EAM (force field) predicts that cubic Cu7Ni in Fm-3m, No. 225 has a speed of sound (longitudinal, polycrystalline) of 4.841 km/s, a shear sound speed (polycrystalline) of 2.469 km/s and a Debye temperature (elastic) of 362.6 K.
MACE-MPA-0 (machine-learned potential) predicts that cubic KTiHf2O6 in Fm-3m, No. 225 has a speed of sound (longitudinal, polycrystalline) of 6.365 km/s, a shear sound speed (polycrystalline) of 3.452 km/s and a Debye temperature (elastic) of 477.8 K.
In the lab, PbS (Fm-3m) shows a longitudinal speed of sound of 3450 m/s (300 K, ultrasonic pulse-echo), a transverse speed of sound of 1.9 km/s (300 K, ultrasonic pulse-echo) and a Debye temperature of 229 K (from elastic constants). r2SCAN+rVV10 gives galena (PbS) in Fm-3m a speed of sound (longitudinal, polycrystalline) of 3.721 km/s, a shear sound speed (polycrystalline) of 2.091 km/s and a Debye temperature (elastic) of 233.0 K.
PET-OMat-S (machine-learned potential) gives cubic Ca2Ge in Fm-3m, No. 225 a speed of sound (longitudinal, polycrystalline) of 4.798 km/s, a shear sound speed (polycrystalline) of 2.854 km/s and a Debye temperature (elastic) of 298.8 K.
When As (rhombohedral, R-3m) is measured, the Debye temperature is 285 K. PET-OMat-S (machine-learned potential) predicts that cubic As in Pm-3m, No. 221 has a speed of sound (longitudinal, polycrystalline) of 4.445 km/s, a shear sound speed (polycrystalline) of 2.286 km/s and a Debye temperature (elastic) of 279.1 K.
SevenNet-l3i5 (machine-learned potential) gives CsCl-type RuTi a speed of sound (longitudinal, polycrystalline) of 6.262 km/s, a shear sound speed (polycrystalline) of 2.829 km/s and a Debye temperature (elastic) of 388.0 K.
GFN1-xTB (tight binding) predicts that monoclinic ordered Sn0.25Si0.75C in Cm, No. 8 has a speed of sound (longitudinal, polycrystalline) of 8.805 km/s, a shear sound speed (polycrystalline) of 5.085 km/s and a Debye temperature (elastic) of 739.7 K.
PET-OMAD-S (machine-learned potential) predicts that MgPt2 in Fd-3m has a speed of sound (longitudinal, polycrystalline) of 4.475 km/s, a shear sound speed (polycrystalline) of 2.353 km/s and a Debye temperature (elastic) of 305.4 K.
When GeO2 (amorphous) is measured, the longitudinal speed of sound is 3.61 km/s (290 K) and the Debye temperature is 309 K (low-temperature limit). When GeO2 (rutile, P42/mnm) is measured, the transverse speed of sound is 4.85 km/s (polycrystal). PET-OMAD-S (machine-learned potential) predicts that pyrite-type GeO2 has a speed of sound (longitudinal, polycrystalline) of 8.322 km/s, a shear sound speed (polycrystalline) of 4.763 km/s and a Debye temperature (elastic) of 765.8 K.
MACE-MPA-0 (machine-learned potential) gives L12 LuAl3 in Pm-3m a speed of sound (longitudinal, polycrystalline) of 5.309 km/s, a shear sound speed (polycrystalline) of 3.272 km/s and a Debye temperature (elastic) of 406.6 K.
Experimentally, YZn (Pm-3m) has a Debye temperature of 307 K (from the elastic constants, on a single crystal). PET-OMAD-S (machine-learned potential) predicts that CsCl-type YZn has a speed of sound (longitudinal, polycrystalline) of 4.122 km/s, a shear sound speed (polycrystalline) of 2.272 km/s and a Debye temperature (elastic) of 269.8 K.
DFT-PBEsol gives cubic Pd3Sn in Pm-3m, No. 221 (lattice fixed to that of Ti3Sn) a speed of sound (longitudinal, polycrystalline) of 3.838 km/s, a shear sound speed (polycrystalline) of 1.973 km/s and a Debye temperature (elastic) of 254.1 K.
DFT-PBEsol gives pyrite-type IrO2 a speed of sound (longitudinal, polycrystalline) of 6.413 km/s, a shear sound speed (polycrystalline) of 3.446 km/s and a Debye temperature (elastic) of 539.4 K.
MACE-MPA-0 (machine-learned potential) predicts that cubic ZnZrF6 has a speed of sound (longitudinal, polycrystalline) of 5.981 km/s, a shear sound speed (polycrystalline) of 2.990 km/s and a Debye temperature (elastic) of 387.2 K.
PBEsol+D3(BJ) gives cubic Ca3CSe in Pm-3m, No. 221 (remark: doubtful) a speed of sound (longitudinal, polycrystalline) of 5.829 km/s, a shear sound speed (polycrystalline) of 3.648 km/s and a Debye temperature (elastic) of 424.7 K.
SevenNet-0 (machine-learned potential) predicts that cubic ZnSn3Te4 in Pm-3m, No. 221 has a speed of sound (longitudinal, polycrystalline) of 3.041 km/s, a shear sound speed (polycrystalline) of 1.592 km/s and a Debye temperature (elastic) of 169.7 K.
In the lab, AlAs (F-43m) shows a longitudinal speed of sound of 5.7 km/s (approximate, derived from GaAs/AlAs superlattice line frequencies with elastic model, along growth axis, Raman folded acoustic phonons). In the lab, AlAs (cubic, F-43m) shows a Debye temperature of 417 K (300 K). PET-MAD-S 1.6 (machine-learned potential) gives rock-salt AlAs in Fm-3m, No. 225 a speed of sound (longitudinal, polycrystalline) of 5.781 km/s, a shear sound speed (polycrystalline) of 3.308 km/s and a Debye temperature (elastic) of 415.1 K.
MACE-MPA-0 (machine-learned potential) gives cubic perovskite SnHfO3 a speed of sound (longitudinal, polycrystalline) of 5.681 km/s, a shear sound speed (polycrystalline) of 2.974 km/s and a Debye temperature (elastic) of 408.8 K.
PET-OMat-S (machine-learned potential) predicts that cubic Sr2FeOsO6 in Fm-3m, No. 225 has a speed of sound (longitudinal, polycrystalline) of 6.038 km/s, a shear sound speed (polycrystalline) of 3.368 km/s and a Debye temperature (elastic) of 480.7 K.
WC predicts that CsCl-type LiPd has a speed of sound (longitudinal, polycrystalline) of 4.147 km/s, a shear sound speed (polycrystalline) of 2.111 km/s and a Debye temperature (elastic) of 301.2 K.
PET-MAD-S 1.6 (machine-learned potential) gives cubic Ti4C3N in Pm-3m, No. 221 (lattice fixed to that of Hf4C3N) a speed of sound (longitudinal, polycrystalline) of 8.143 km/s, a shear sound speed (polycrystalline) of 5.269 km/s and a Debye temperature (elastic) of 746.4 K.
PET-OMat-S (machine-learned potential) predicts that TiMoNi4 in F-43m has a speed of sound (longitudinal, polycrystalline) of 6.141 km/s, a shear sound speed (polycrystalline) of 3.292 km/s and a Debye temperature (elastic) of 473.2 K.
In experiments on InN (wurtzite, P63mc), the Debye temperature is 660 K (calorimetric, calorimetry). DFT-PBEsol gives rock-salt InN a speed of sound (longitudinal, polycrystalline) of 6.043 km/s, a shear sound speed (polycrystalline) of 3.513 km/s and a Debye temperature (elastic) of 495.7 K.
SevenNet-l3i5 (machine-learned potential) gives B2 RuGa in Pm-3m a speed of sound (longitudinal, polycrystalline) of 4.921 km/s, a shear sound speed (polycrystalline) of 1.838 km/s and a Debye temperature (elastic) of 257.8 K.